Simulation summary

Calculations on LiAgScAlSe4 [Aem2] with r2SCAN (remark: doubtful) yield a CBM effective mass of 0.41 m0.

With r2SCAN, we obtain for PdPt4Ni3 [I4/mmm] (remark: doubtful) a volume of 14 A^3/atom.

With HSE06, we obtain for Sb4N6O [Pnnm] (remark: doubtful) a harmonic average of the effective mass of holes over crystal directions of 4.295 m0.

In the lab, SeO2 (P42/mbc) at ambient pressure shows a refractive index of 1.76 (at 589 nm). With rev-vdW-DF2, we obtain for SeO2 [P42/mbc] (at 3 GPa) a strong-absorption onset (α = 10 μm⁻¹) of 3.718 eV, a reflectance (589 nm) of 17.48 %, a n(589 nm) of 2.437, an optical constant k at λ = 589 nm of 0.000, a n(193 nm) of 1.718 and an optical constant k at λ = 193 nm of 1.590.

Calculations on Pb2Cd2SSe3 [R3m] with SG4 yield a formation enthalpy of -0.4 eV atom⁻¹.

With HSE06, we obtain for KYNiCl6 [P312] a magnetic moment per atom of 0.2 μB per atom.

Calculations on Li2MnBr5 [Cm] with r2SCAN yield a CBM effective mass of 0.84 m0.

With r2SCAN, we obtain for ZrGa2F8 [C2/m] a harmonic average of the effective mass of holes over crystal directions of 1.797 m0.

Calculations on MgVPO6 [Cm] with AM05 yield a computed min. direct gap of 2.316 eV.

Calculations on FeNiCu2 [P4mm] with PET-OMat-S (machine-learned potential) yield a formation enthalpy of 0.0 eV atom⁻¹.

When unstrained AgGaO2 (Pna21) is measured, the volume is 13.59 Å³/atom (293 K, diffraction). With HSE06, we obtain for delafossite AgGaO2 [R-3m] (+0.75% biaxial strain in the (0001) plane) a volume of 12 A^3/atom.

Calculations on Lu3NiGa2Zn3 [P-62m] with PET-OMat-S (machine-learned potential) yield a volume of 18 A^3/atom.

Calculations on Ru3RhPt2 [P3m1] with MACE-MPA-0 (machine-learned potential) yield a shear modulus (VRH average) of 65.39 GPa, a VRH-averaged elastic modulus E of 181.8 GPa, a stiffness matrix element C11 of 525.4 GPa, a stiffness matrix element C12 of 197.5 GPa, a stiffness matrix element C13 of 160.1 GPa and a stiffness matrix element C33 of 421.1 GPa.

With r2SCAN, we obtain for Zr4HfTaMo2C8 [C2/m] a DOS near E_F (about ±0.4 eV) of 0.327 states/eV per atom.

Calculations on BaInVF6 [P3m1] (spins parallel) with PBEsol yield a lattice constant a of 5.750 Å, a c lattice constant of 4.608 Å, a ρ of 5.249 g cm⁻³ and a mean distance to the closest neighbouring atom of 2.119 Å.

With r2SCAN, we obtain for CsMnF6 [R-3m] (remark: doubtful) a volume of 17 A^3/atom.

Measurements on unstrained V9O17 (P-1) find a volume of 9.96 Å³/atom (diffraction). With PBEsol, we obtain for V9O17 [P-1] (+1.5% biaxial strain in the (001) plane) a volume of 10 A^3/atom.

With HSE06, we obtain for ordered Hf0.2Zr0.8Zn [P4/mmm] (-1.6% uniaxial strain along [100]) a computed energy gap of 0.0 eV.

Calculations on GdAgGe [P6_3/mmc] with PET-OMat-S (machine-learned potential) yield a shear modulus (VRH average) of 43.33 GPa, a VRH-averaged elastic modulus E of 108.5 GPa, a stiffness matrix element C11 of 158.6 GPa, a stiffness matrix element C12 of 65.08 GPa, a stiffness matrix element C13 of 41.67 GPa and a stiffness matrix element C33 of 83.90 GPa.

Calculations on Nb6GaSn [Pm-3] with PBEsol yield a formation enthalpy of -0.2 eV atom⁻¹.

With LDA, we obtain for CdHg2ZnTe4 [P-4m2] (remark: doubtful: it includes the strain energy of another functional's geometry) a formation enthalpy of -0.2 eV atom⁻¹.

Calculations on WCo4Au4 [Cm] with r2SCAN yield a DOS near E_F (about ±0.2 eV) of 0.663 states/eV per atom, an electron spin polarization in an energy window around E_F of -2.31 % and a maximum local spin moment of 2.043 Bohr magnetons.

With r2SCAN+rVV10, we obtain for Hf3Mn2Ag [P4/mmm] (at 5 GPa) a computed energy gap of 0.0 eV.

With MACE-MPA-0 (machine-learned potential), we obtain for BaCaSn2O6 [P4/mmm] a shear modulus (VRH average) of 80.13 GPa, a VRH-averaged elastic modulus E of 202.3 GPa, a stiffness matrix element C11 of 262.8 GPa, a stiffness matrix element C12 of 87.46 GPa, a stiffness matrix element C13 of 77.54 GPa and a stiffness matrix element C33 of 266.6 GPa.

Calculations on Sc3Sb2Te [P-3m1] (on the lattice of Y3Sb2Te) with TPSS yield a computed energy gap of 0.0 eV.

Calculations on SrPb2Te3 [Immm] with LDA yield a bulk modulus B of 47 GPa.

Calculations on ZrPt2S2Se4 [P3m1] with vdW-DF3-opt1 (remark: doubtful: it includes the strain energy of another functional's geometry) yield a formation enthalpy of -0.8 eV atom⁻¹.

Calculations on I2Br [C2] (+1% uniaxial strain along [100]) with rev-vdW-DF2 yield a volume of 39 A^3/atom.

Calculations on BeZn2Se2Te [P3m1] with DD-r2SCANH yield a computed energy gap of 2.0 eV.

With PBEsol, we obtain for LiNO3 [R-3c] (+1% uniaxial strain along [1-100]) a strain energy of 0.123 meV/atom and an applied uniaxial stress (σ > 0 for tension) of 0.894 GPa.

With SevenNet-l3i5 (machine-learned potential), we obtain for Ge4SSe2Te [P2/m] a shear modulus (VRH average) of 31.47 GPa, a VRH-averaged elastic modulus E of 78.81 GPa, a ν_VRH of 0.252, a longitudinal wave speed c_L in a polycrystal of 4.184 km/s, a v_t (polycrystal) of 2.408 km/s and a θ_D from the mean sound velocity of 278.9 K.

With r2SCAN, we obtain for corundum-type V2O3 [R-3c] a magnetic moment per atom of 0.8 μB per atom.